DFT results

PdNb2TeSe5 in Cm | HISS | theoretical bandgap energy: 0.00 eV
monoclinic SiSTe in P2<sub>1</sub>/c, monoclinic | HSE06+D3(BJ) | theoretical bandgap energy: 2.71 eV
YTi2Rh2 in I4/mmm, (100) surface, 4.2 Å film | DFT-HSE06 | theoretical bandgap energy: 0.00 eV
trigonal AuSnAs in P3m1, trigonal | DFT-HSE06 | theoretical bandgap energy: 0.00 eV
(100)-oriented monoclinic In<sub>3</sub>BiSe surface in P2<sub>1</sub>/m, monoclinic, 19.5 Å thin film | DFT-HSE06 | theoretical bandgap energy: 0.00 eV
(0001)-oriented trigonal Cu<sub>3</sub>In<sub>2</sub> surface in P-3m1, trigonal, 21.5 Å thin film | r2SCAN+rVV10 | theoretical bandgap energy: 0.00 eV
YRhAl4Ge2 in R-3m, (11-20) surface, 8.2 Å film | HSEsol | theoretical bandgap energy: 0.00 eV
monoclinic VSCl in C2/m, monoclinic, 2D sheet, 1 monolayer | HSE12s (remark: doubtful: the cells may be in different spin or electronic states, so their differences needn't come from the stated change) | theoretical bandgap energy: 2.67 eV
(11-20)-oriented trigonal TiNbMo surface in P3m1, trigonal, 8.9 Å thin film | r2SCAN+D3(BJ)-ATM+SOC | theoretical bandgap energy: 0.00 eV
tetragonal sodium tetrathiotantalate (Na<sub>3</sub>TaS<sub>4</sub>) in I-42m, tetragonal, (100) facet, 12.3 Å thin film | DFT-HSE06 | theoretical bandgap energy: 2.97 eV
cubic PdSbF<sub>6</sub> in Fm-3m, cubic | DFT-r2SCAN | theoretical bandgap energy: 0.00 eV
(100)-oriented tetragonal BaIrPtGa<sub>2</sub> surface in P4/nmm, tetragonal, 8.7 Å thin film | r2SCAN+SOC | theoretical bandgap energy: 0.00 eV
(001)-oriented scheelite rubidium perrhenate surface, 13.0 Å thin film | DFT-HSE06 | theoretical bandgap energy: 5.96 eV
Sr2OTe in Cmcm, (100) surface, 10.6 Å film | DFT-r2SCAN | theoretical bandgap energy: 1.78 eV
Mg2V2O7 in C2/m, (110) surface, 5.0 Å film | DFT-HSE06 | theoretical bandgap energy: 4.55 eV
(100)-oriented monoclinic Zn<sub>2</sub>Ga<sub>2</sub>Al<sub>3</sub> surface in C2/m, monoclinic, 22.8 Å thin film | HSE03 | theoretical bandgap energy: 0.00 eV
(100)-oriented tetragonal SrPtAgGa<sub>2</sub> surface in P4/nmm, tetragonal, 8.8 Å thin film | DFT-HSE06 | theoretical bandgap energy: 0.00 eV
rhombohedral Pt<sub>2</sub>NiGe<sub>4</sub> in R-3m, rhombohedral | DFT-HSE06 | theoretical bandgap energy: 0.00 eV
(10-10)-oriented hexagonal Hf<sub>3</sub>PtAl<sub>3</sub>Ge<sub>2</sub> surface in P-62m, hexagonal, 5.9 Å thin film | DFT-r2SCAN | theoretical bandgap energy: 0.00 eV
La3In2Ga2 in C2/m, (010) surface, 10.4 Å film | DFT-HSE06 | theoretical bandgap energy: 0.00 eV
monoclinic Y<sub>2</sub>Sc<sub>2</sub>InN<sub>5</sub> in C2, monoclinic | DFT-HSE06 | theoretical bandgap energy: 1.87 eV
LaAu2GaSn in P4/nmm, (100) surface, 4.5 Å film | HISS+SOC | theoretical bandgap energy: 0.00 eV
(100)-oriented orthorhombic TaCo<sub>5</sub> surface in Cmmm, orthorhombic, 5.3 Å thin film | DFT-HSE06 | theoretical bandgap energy: 0.00 eV
Zr5RuCo4 in P4/mmm, (110) surface, 4.5 Å film | DFT-HSE06 | theoretical bandgap energy: 0.00 eV
(0001)-oriented rhombohedral FeCu<sub>2</sub>Al<sub>4</sub> surface in R-3m, rhombohedral, 19.7 Å thin film | PBEsol+SOC | theoretical bandgap energy: 0.00 eV
cubic BaPbHf<sub>2</sub>O<sub>6</sub> in Fm-3m, cubic | DFT-HSE06 | theoretical bandgap energy: 4.40 eV
(11-20)-oriented trigonal Cd<sub>3</sub>S<sub>2</sub>Te surface in P3m1, trigonal, 8.5 Å thin film | DFT-HSE06 | theoretical bandgap energy: 2.21 eV
monoclinic NbW<sub>2</sub>S<sub>3</sub>Te<sub>3</sub> in Cm, monoclinic | HSEsol | theoretical bandgap energy: 0.00 eV
cubic rhenium trioxide in Pm-3m, cubic | HISS | theoretical bandgap energy: 0.00 eV; vs observed: band gap = 0 eV (a metal, no gap)
(100)-oriented monoclinic Ta<sub>4</sub>Mo<sub>3</sub> surface in C2/m, monoclinic, 10.1 Å thin film | SCAN+rVV10 | theoretical bandgap energy: 0.00 eV
rhombohedral Ge<sub>4</sub>S<sub>2</sub>SeTe in R3m, rhombohedral | DFT-HSE06 | theoretical bandgap energy: 0.62 eV
orthorhombic copper indium sulfide (CuInS<sub>2</sub>) in Pnma, orthorhombic, (100) facet, 6.4 Å thin film | PBEsol+D3 | theoretical bandgap energy: 1.31 eV; vs observed: bulk CuInS2 (chalcopyrite, I-42d): band gap = 1.54 eV (298 K)